According to LDA, the (10-11) facet of akimotoite (magnesium metasilicate) (R-3, #148) (3.9 Å thick) has a surface energy per unit area of 1.86 J/m^2. According to PET-OMat-S (machine-learned potential), In3 Ni2 (P-3m1, #164) has an atomic volume of 18.2 Å³/atom. In experiments on In3 Ni2 (P-3m1), the volume is 17.65 Å³/atom (diffraction). According to PBEsol, the Ge3 S2 Se1 Sn3 Te3 (010) surface (Cm, #8) (18.6 Å thick) has a surface energy per unit area of 0.34 J/m^2. According to PBE, Nb1 Ni1 Si1 (P4_2/mmc, #131) has a C33 of 218.4 GPa, a C44 of 24.71 GPa, a polycrystalline Poisson's ratio ν (Hill average) of 0.387, a polycrystalline longitudinal elastic wave velocity vl of 5.767 km/s, a transverse sound velocity vt of the polycrystalline aggregate of 2.480 km/s and a θD from the mean sound velocity of 333.4 K. According to PBE+D3(BJ), a free-standing 2D crystal of Hg1 Se2 Sn1 (Cm, #8) (4L) has a mean nearest-neighbour distance of 2.651 Å, a geometric thickness (center to center of the outermost atoms) of 16.98 Å and an avg. interlayer spacing of 4.556 Å. According to HSE06@PBE, the Al1 As3 Ga1 In1 (110) surface (C222_1, #20) (11.0 Å thick) has a VBM depth below vacuum of 4.79 eV. According to revTPSS, the neutral H interstitial (H_{i}) in cadmium oxide (CdO) (Fm-3m, #225) (supercell of 32 atoms, under cadmium-rich conditions) (remark: doubtful: it includes the strain energy of another functional's geometry) has an E_form of 0.27 eV. At the PBEsol level, the As1 In2 N1 (11-20) surface (P3m1, #156) (5.8 Å thick) shows a calculated energy gap of 0.35 eV. According to WC, Mg1 N6 Si3 Zn2 (P31m, #157) has a calculated energy gap of 0.99 eV. At the PBEsol level, the (10-10) facet of aluminum nitride (AlN) (8.1 Å thick) shows a VBM depth below vacuum of 5.72 eV. In the lab, AlN (P63mc) shows an ionisation energy of 9.5 eV (air-exposed epitaxial film, unchanged after sputter and anneal, synchrotron ARUPS). At the r²SCAN+rVV10 level, Ta-site Pb (Pb_{Ta}) (site 1 of 2) in C6 Hf2 Nb1 Ta3 (P2/m, #10) (on 1 of 6 sublattice sites) shows a DOS within ~0.4 eV of EF of 0.257 states/eV per atom. According to r²SCAN+SOC, the Li1 Pt2 Sn1 (10-10) surface (P6_3/mmc, #194) (7.8 Å thick) (remark: doubtful) has a DOS within ~0.2 eV of EF of 0.418 states/eV per atom. According to PBEsol, Cd2ZnSeTe2 (Imm2) (remark: doubtful: it includes the strain energy of another functional's geometry) has a ΔEf of -0.43 eV atom⁻¹. According to PBEsol, neutral antisite Sn on the Ge sublattice (Sn_{Ge}) in Ge1 O4 Sn1 (Pmn2_1, #31) (24 atoms/cell) has an average displacement of first-nearest-neighbor atoms away from the defect site of 0.108 Å and a largest host-atom relaxation distance of 0.137 Å. According to HSE06, the wurtzite zinc telluride (11-20) surface (P6_3mc, #186) (6.5 Å thick) has a calculated minimum direct energy gap of 3.008 eV. Experiment gives ZnTe (P63mc) an optical gap of 3.13 eV (nanostructure, 1.5 nm, (11-20) face, UV-Vis absorption). According to r2SCAN, cadmium sulphide (CdS) (R3m, #160) (ε_biaxial = -0.75%, strain plane (111)) has a calculated largest gap near EF of 1.530 eV and a calculated energy gap between occupied and unoccupied states of 1.530 eV. In experiments on unstrained CdS (phase not stated), the band gap is 2.43 eV (298 K, direct, bulk value).